According to PBEsol+D3(BJ), the (11-20) surface of LiCaGaF6 [P312] (d_slab = 7.6 Å) has a valence band maximum below the vacuum level of 8.49 eV. Measurements on bulk TiO2 (anatase, I41/amd) find a smallest direct gap of 3.98 eV (experiment quoted from earlier work). According to HSEsol, the (0 0 1) surface of titania [Pnma] (d_slab = 9.0 Å) has a calculated minimum direct energy gap of 4.264 eV. According to DFT (r2SCAN), Ba4Ga [I4/m] has a calculated band gap of 0.00 eV. According to DFT (r2SCAN), iodine at the tellurium position (site 1 of 4) in HfZr2Se2Te4 [P1] (1-in-16 replacement) has an average DOS within approximately ±0.4 eV of the Fermi level of 0.271 states/eV per atom.